{"compound": "ReNb2Se4Te2", "space_group": "P3m1, No. 156", "method": "r2SCAN+rVV10", "formation energy [eV/atom]": -0.60}
{"compound": "lanthanum zirconate (La2Zr2O7)", "space_group": "P2_1, No. 4", "method": "r2SCAN", "formation energy [eV/atom]": -3.77, "experiment": "La2Zr2O7 (Fd-3m): formation enthalpy -4102 kJ/mol (powder, 298 K, high-temperature oxide melt drop solution calorimetry)"}
{"compound": "VBAsO", "space_group": "P4/nmm, No. 129", "method": "vdW-DF-cx", "remark": "doubtful: it includes the strain energy of another functional's geometry", "formation energy [eV/atom]": -0.39}
{"compound": "VCdF6", "space_group": "Fm-3m, No. 225", "system": "FM", "method": "PBEsol", "formation energy [eV/atom]": -2.57}
{"compound": "GaFeMnMo", "space_group": "F-43m, No. 216", "method": "WC", "formation energy [eV/atom]": -0.10}
{"compound": "Co2Pd3RuSi3", "space_group": "Amm2, No. 38", "method": "r2SCAN", "formation energy [eV/atom]": -0.45}
{"compound": "Sn6SiC", "space_group": "P3m1, No. 156", "method": "PBEsol", "formation energy [eV/atom]": 0.49}
{"compound": "Nb2Co4Al3", "space_group": "P-3m1", "method": "r2SCAN", "formation energy [eV/atom]": -0.36}
{"compound": "MnBaP", "space_group": "P4/nmm, No. 129", "method": "PBEsol", "formation energy [eV/atom]": -0.78}
{"compound": "C6H4ClBi3", "space_group": "P-1, No. 2", "method": "rVV10", "formation energy [eV/atom]": 0.49}
{"compound": "Y3Au2Cu3", "space_group": "P-62m", "method": "SG4", "formation energy [eV/atom]": -0.41}
{"compound": "CaBiPO6", "space_group": "P312", "method": "SevenNet-0 (machine-learned potential)", "formation energy [eV/atom]": -1.76}
{"compound": "SnGe2SeTe2", "space_group": "I4/mmm, No. 139", "method": "PBEsol", "formation energy [eV/atom]": -0.20}
{"compound": "ordered Y2Hf1.5Zr1.5O9", "space_group": "Cm, No. 8", "method": "AM05", "remark": "doubtful: it includes the strain energy of another functional's geometry", "formation energy [eV/atom]": -3.34}
{"compound": "Ir2PtNi", "space_group": "I-4m2", "method": "RPA@r2SCAN", "formation energy [eV/atom]": 0.00}
{"compound": "Zn3Y5", "space_group": "P6_3/mcm, No. 193", "method": "HSE06", "remark": "doubtful: it includes the strain energy of another functional's geometry", "formation energy [eV/atom]": -0.18}
{"compound": "Ir4Mn3", "space_group": "I4/mmm, No. 139", "method": "MACE-MPA-0 (machine-learned potential)", "formation energy [eV/atom]": -0.10}
{"compound": "VNb2TaN4", "space_group": "Pmm2, No. 25", "method": "AM05", "remark": "doubtful: it includes the strain energy of another functional's geometry", "formation energy [eV/atom]": -1.23}
{"compound": "Lu4AsTe3", "space_group": "Cmmm, No. 65", "method": "PET-OMAD-S (machine-learned potential)", "formation energy [eV/atom]": -1.15}
{"compound": "PbAlAgSe4", "space_group": "I-4, No. 82", "method": "PBEsol", "formation energy [eV/atom]": -0.35}
{"compound": "Co3IrRu3", "space_group": "R3m, No. 160", "method": "MACE-MPA-0 (machine-learned potential)", "formation energy [eV/atom]": 0.15}
{"compound": "Be4RbAs2P", "space_group": "C2/m, No. 12", "method": "HSE06", "formation energy [eV/atom]": -0.30}
{"compound": "AsS2", "space_group": "R-3m, No. 166", "method": "RPA@r2SCAN", "formation energy [eV/atom]": -0.04}
{"compound": "Ag2Al3", "space_group": "I4/mmm", "method": "HSE06", "formation energy [eV/atom]": 0.04}
{"compound": "LuPd3Au", "space_group": "P1", "system": "P1 order with 39% unlike pairs", "method": "PBEsol", "formation energy [eV/atom]": -0.64}
{"compound": "Nb5Mo3", "space_group": "P4/mmm", "method": "r2SCAN", "formation energy [eV/atom]": -0.12}
{"compound": "InCu2AgCo2", "space_group": "P3m1, No. 156", "method": "r2SCAN", "remark": "doubtful: it includes the strain energy of another functional's geometry", "formation energy [eV/atom]": 0.30}
{"compound": "TiSnPb2O6", "space_group": "P4mm, No. 99", "method": "r2SCAN", "formation energy [eV/atom]": -2.10}
{"compound": "W2ZrNbC4", "space_group": "P-1, No. 2", "method": "r2SCAN", "formation energy [eV/atom]": -0.36}
{"compound": "CdLaPS", "space_group": "R-3m, No. 166", "method": "PBEsol", "formation energy [eV/atom]": -1.19}
{"compound": "CuK4RbSb2", "space_group": "R-3m, No. 166", "method": "HSE06", "formation energy [eV/atom]": -0.44}
{"compound": "CdGeP2", "space_group": "Cm", "method": "RPA@r2SCAN", "remark": "doubtful: it includes the strain energy of another functional's geometry", "formation energy [eV/atom]": 0.05, "experiment": "CdGeP2 (I-42d): formation enthalpy -97.2 kJ/mol"}